Computed values

r²SCAN+U predicts that brownmillerite Ca2FeAlO5 has a shear modulus of elasticity of 74 GPa and a Young's modulus E of 189 GPa. In experiments on Ca2FeAlO5 (Ima2), the Young's modulus is 125 GPa.
r2SCAN predicts that PbMg2Cl6 in P-31m has a total magnetic moment per atom of 0.0 Bohr magnetons per atom.
r2SCAN gives the (10-10) surface of ZnSc3N2 in P6_3/mmc a WF of 3.0 eV.
r²SCAN+U gives Cr6O11 in P-1 an E_form of -2.2 eV per atom.
PBEsol+DMFT at 600 K with a fixed double counting, paramagnetic gives Mn2Fe5Al in P4/mmm (double counting: fixed, bands: pbesol, kelvin: 600) a DMFT-calculated electronic gap of the paramagnet of 0.0 eV, a long-lived local magnetic moment (DMFT) of 2.77 μ_B and a maximum DMFT instantaneous local moment √⟨m_z²⟩ of 3.12 μ_B.
r²SCAN+rVV10 predicts that MgHgF4 in C2/c has a shear modulus of elasticity of 29 GPa and a Young's modulus E of 79 GPa.
r2SCAN gives the (10-12) surface of MnFe4Ga in P-3m1 a surface energy per unit area of 2.1 J/m2.
r²SCAN+U gives perovskite DyGaO3 a B0 of 205 GPa.
the RPA on formation and cohesion (on r²SCAN's orbitals) predicts that Nb2InC MAX phase in P6_3/mmc (remark: from fcc In) has a RPA energy of formation ΔEf of -0.53 eV per atom.
r2SCAN gives Ba2PaBi3 in Fddd (remark: the magnetic order is undecided) a total magnetic moment per atom of 0.0 Bohr magnetons per atom.
r²SCAN, at 300 K with vibrations predicts that BaMgSi in P4/nmm has a r2SCAN volume at 300 K including vibrational effects of 28.82 Å3/atom. In the lab, it shows a volume of 27.88 Å³/atom (diffraction).
AFQMC on cohesion (with the RPA's size correction) gives chalcopyrite BeSnAs2 an AFQMC cohesive energy of 3.48 eV per atom and a relative correlation contribution to the cohesive energy of 47 %.
r²SCAN+rVV10 predicts that LiVTe2 in C2/m has a calculated E_gap of 0.0 eV.
r2SCAN predicts that the (10-11) surface of Mo2Mn3Si in P6_3/mmc has a surface energy per unit area of 2.4 J/m2.
r2SCAN predicts that Sc3In2Te6 in C2/m has a total magnetic moment per atom of 0.0 Bohr magnetons per atom.
HSE06 gives V6O13 in C2 an atomic volume of 11 Å3/atom. In experiments on V6O13 (Pc), the volume is 11.54 Å³/atom (95 K, diffraction).
PBEsol gives Nb6Fe7 in R-3m an E_form of -0.1 eV per atom.
PBEsol+DMFT at 600 K with a fixed double counting, paramagnetic gives TiTa2B2 in P4/mbm a DMFT-calculated electronic gap of the paramagnet of 0.0 eV, an effective mass enhancement from dynamical mean-field theory of 1.10, a γ_DMFT per f.u. of 8.0 mJ/(mol K²), a maximum DMFT instantaneous local moment √⟨m_z²⟩ of 1.58 μ_B and a largest long-time local moment (z component, paramagnetic DMFT) of 0.20 μ_B.
AFQMC on cohesion (against r²SCAN) gives ZrGe2O6 in P-31m a change in cohesive energy on going from DFT to auxiliary-field QMC of 0.06 eV per atom.
HSE06 predicts that BaMgPF in P4/nmm has a calculated minimum vertical gap between the valence and conduction bands of 2.46 eV.
r2SCAN predicts that the (001) surface of FeAu3 in P4/mmm has a WF of 4.7 eV.
HSE06 gives InGaO3 II a Young's modulus calculated with HSE06 of 224 GPa, a shear modulus (HSE06) of 85 GPa, a HSE06 bulk modulus of 199 GPa and an E/ρ of 33.3 GPa cm³/g.
diffusion Monte Carlo on cohesion (with LDA's fixed nodes) predicts that N-melilite (Y2Si3O3N4) has an atomisation energy per atom calculated with diffusion QMC of 6.58 eV per atom.
r²SCAN+rVV10 gives In8Bi7Sb in F-43m a total magnetic moment per atom of 0.0 Bohr magnetons per atom.
r²SCAN+rVV10 gives half-Heusler LiMgP a total magnetic moment per atom of 0.0 Bohr magnetons per atom.
r²SCAN+rVV10 predicts that Pb2TiO(SeO3)2ClF in P21 has a shear modulus of elasticity of 28 GPa and a Young's modulus E of 71 GPa.
r2SCAN gives the (51-1) surface of V7W2Mo2 in C2/m a surface energy per unit area of 2.8 J/m2.
DD-RSH-CAM with spin-orbit coupling gives SrAl2O4 in C2 a calculated excess of the smallest direct bandgap over the fundamental bandgap at the DD-RSH-CAM level of 0.15 eV.
r²SCAN+rVV10 gives NaSi in C2/c a shear modulus of elasticity of 13 GPa and a Young's modulus E of 32 GPa.
r2SCAN predicts that Ga2Si2O7 in P21/c has a crystal density of 4.23 g/cm3, an energy relative to the most stable decomposition products of 32 meV atom⁻¹ and a cohesive energy of the solid of 5.70 eV per atom.
r²SCAN+rVV10 gives Rh4Si3As in Pm an atomic volume of 14 Å3/atom.
HSE06 predicts that CdIn2SiAs4 in I-42m has a calculated E_gap of 0.9 eV.